DFT results

crystal & symmetry & method & mean atomic volume [A^3/atom] & lab value \\
\hline
AuInGa2O6 & Cm & r2SCAN & 12 & - \\
Sr3BiO5 & Cc & r2SCAN & 17 & - \\
FeSnAs & #11 & r²SCAN+rVV10 & 18 & - \\
CuNbO$_4$ & #12 & r2SCAN & 12 & - \\
HfWO$_5$ & #2 & r²SCAN+rVV10 & 12 & - \\
LaW$_2$As$_5$ & #4 & r²SCAN+rVV10 & 21 & - \\
SrY$_2$S$_4$ & #12 & r2SCAN & 28 & - \\
Zn2In2S5 & R3m & optB86b-vdW & 22 & volume 22.00 Å³/atom (diffraction) \\
Ca3Ti2O6 & C2/m & r²SCAN+U & 13 & - \\
BaSrCa$_2$Si$_2$ & #26 & r2SCAN & 32 & - \\
Zn$_2$GeO$_3$ & #14 & r2SCAN & 13 & - \\
LiCuZnCrO$_4$ & #10 & r²SCAN+U & 9 & - \\